- C11b Ti2Pd, -0.75% isotropic strain within the (110) plane: HSE06 calculated band-gap energy 0.0 eV
- rubidium hydrosulfide (space group Cmcm, No. 63), 3 GPa: PBEsol static εr 6
- BaPdPt2O6 (space group Cmmm, No. 65), using the SrPdPt2O6 cell parameters: GAM calculated band-gap energy 0.0 eV
- Y4AsP2Se (space group P2/m, No. 10): BEEF-vdW N(E) within ~0.2 eV of EF 0.227 states/eV per atom, polycrystalline shear modulus in the Voigt-Reuss-Hill approximation 56.40 GPa, isotropic Young's modulus in the Voigt–Reuss–Hill (VRH) scheme 137.4 GPa, Poisson's ratio νH in the Hill approximation 0.218, polycrystalline longitudinal sound velocity 5.587 km s⁻¹, polycrystalline transverse sound velocity 3.353 km s⁻¹
- L12 Fe3Ga, under +3% shear between [001] and [110]: PBEsol lowest ω_opt(Γ) (< 0 if imaginary) 191.8 cm^-1
- MgCdSn2P4 (space group I-4, No. 82): PBEsol (remark: doubtful) static εr 13
- scandium dioxide (space group P-1, No. 2): PBEsol lowest ω_opt(Γ) (< 0 if imaginary) 91.65 cm^-1
- CdSnPAs (space group I2_12_12_1, No. 24): r2SCAN formation energy from the elements -0.2 eV atom⁻¹
- half-Heusler niobium iron antimonide, -3% isotropic strain within the (001) plane: PBEsol (remark: without LO-TO splitting) highest Γ-point phonon frequency 292 cm^-1
- MgZn3Se3Te (space group P3m1, No. 156), (11-20) in-plane biaxial strain of +1%, no out-of-plane cell relaxation: r2SCAN lowest ω_opt(Γ) (< 0 if imaginary) 40.64 cm^-1
- ZrAuGa (space group F-43m): SevenNet-l3i5 (machine-learned potential) bulk elastic modulus 109 GPa
- ordered Na0.5Li0.5S (space group P-6m2, No. 187): HISS C44 -21.14 GPa
- Pt7Ag (space group Fm-3m, No. 225): r2SCAN N(E) within ~0.2 eV of EF 1.231 states/eV per atom
- Zn5S2SeTe2 (space group R3m, No. 160), uniaxial strain ∥ [1-100]: +1%: MACE-MPA-0+D3(BJ) (machine-learned potential) (remark: without LO-TO splitting) highest Γ-point phonon frequency 311 cm^-1
- IrNiIn4 (space group P4/mmm, No. 123): OFR2 N(E) within ~0.2 eV of EF 0.466 states/eV per atom
- C4O6 (space group P21/c), at 8 GPa: HISS calculated minimum vertical band gap 5.707 eV
- KLiCdTe2 (space group I-4m2, No. 119): N12-SX (remark: doubtful) mh* (harmonic average over directions) 0.475 m_0
- Sn2Ge2SSe3 (space group Pm, No. 6), +3% isotropic strain within the (001) plane: MS1 calculated band-gap energy 1.1 eV
- YbPtSb (space group F-43m, No. 216): HSE06 cell volume per atom 24 Å^3/atom
- 2H-molybdenum ditelluride: r2SCAN+rVV10 (remark: doubtful) phonon thermal conductivity along the c-axis at 300 K 2.498 W m⁻¹ K⁻¹ [experiment: thermal conductivity = 2.5 W/(m K) (single crystal, along c, 300 K, TDTR)]
- Ba2AlSi3 (space group Imm2, No. 44): r2SCAN cell volume per atom 26 Å^3/atom
- KLaPo2 (space group P6_3/mmc, No. 194): LDA+U conduction-band effective mass 0.52 m_0
- LiNbO3-type magnesium metastannate: r2SCAN formation energy from the elements -2.3 eV atom⁻¹
- Mo2IrRh (space group P4/mmm, No. 123): HSE06 cell volume per atom 14 Å^3/atom